Crystal, Symmetry, Method, Total (electronic + ionic) dielectric constant, expt.
olivine LiFePO4, -, "r2SCAN+D4, with HSE06's ε∞", 8.1, -
YAlO3, Pnma, RPBE, 19.6, static permittivity 16 (298 K)
scheelite-type BaWO4, I41/a, LDA, 9.1, "static permittivity 8 (ceramic, microwave frequency)"
tetragonal Ca2MgSi2O7, P-421m, r2SCAN+D4, 10.4, "static permittivity 11.7 (in the basal plane, 295 K, capacitance)"
orthorhombic CuSO4, Pnma, "r2SCAN+D3, with HSE06's ε∞", 7.1, static permittivity 10.3 (298 K)
corundum-type Mg4Nb2O9, -, HSEsol, 12.8, "static permittivity 11 (ceramic, at microwave frequency)"
tetragonal CdP2, -, RPBE, 12.0, -
trigonal Ba5Nb4O15, P-3m1, HSE06, 104.0, "static permittivity 39 (ceramic, at 4.7 GHz)"
rock-salt CaSe, -, r2SCAN+rVV10, 10.8, static permittivity 7.8
double perovskite La2MgTiO6, -, r2SCAN, 32.2, "static permittivity 29 (ceramic, microwave frequency)"
olivine-type BeAl2O4, -, r2SCAN, 8.8, static permittivity 8.93 (chrysoberyl)
monoclinic Sr2InNbO6, P21/c, revPBE, 32.7, "Sr2InNbO6 (phase not stated): static permittivity 26 (ceramic, microwave frequency)"
orthorhombic CsPbBr3, -, revPBE+D3, 19.5, static permittivity 20.5 (MHz dielectric measurement)
monoclinic Al2Mo3O12, P21/c, PBEsol, 6.7, -
monoclinic LaPO4, P21/c, PBE0, 11.9, "static permittivity 11.1 (ceramic, at microwave frequency)"
Mn4Nb2O9, P-3c1, RPBE, 27.3, "static permittivity 16 (ordered corundum-type, ceramic, at microwave frequencies)"
cubic BaF2, -, revPBE+D3, 9.2, static permittivity 7.32
chalcostibite CuSbS2, -, revPBE, 25.0, "static permittivity 100 (295 K, at 10 GHz, along chain axis)"
calcite CaCO3, -, revPBE+D3, 8.8, "static permittivity 8 (calcite, 300 K)"
orthorhombic BaY2ZnO5, Pnma, PBE, 23.5, "static permittivity 15.4 (ceramic, at 10 GHz)"
rock-salt RbF, -, r2SCAN+rVV10, 5.8, static permittivity 6.48 (NaCl type)
spinel Na2WO4, -, r2SCAN, 5.5, "static permittivity 5.6 (ceramic, microwave frequency)"
trirutile-type NiTa2O6, -, "r2SCAN+D3, with HSE06's ε∞", 28.8, "static permittivity 25 (ceramic, at microwave frequency)"
cubic FeS2, -, PBE+D3, 26.5, static permittivity 24.11
orthorhombic K2CrO4, Pnma, HSE06+D3, 6.9, "static permittivity 7.3 (298 K, at 60 MHz)"
Ca3Al2Si3O12, Ia-3d, HSE06, 8.8, static permittivity 7.6 (grossularite garnet)
cristobalite-type BPO4, -, r2SCAN+D4, 4.8, -
CdCl2-type NiCl2, R-3m, PBEsol, 6.4, -
tetragonal spinel LiZnNbO4, -, B3LYP, 18.0, "static permittivity 14.6 (powder, microwave resonance at 8.7 GHz)"
Ba2GdNbO6, I4/m, PBE0, 49.2, static permittivity 40 (Hakki-Coleman resonator)
orthorhombic LaGaO3, -, PBE, 29.6, static permittivity 25 (distorted perovskite)
BaSi2O5, Pnma, revPBE+D3, 8.3, "static permittivity 6.7 (polycrystal, 92% dense, Hakki-Coleman resonator)"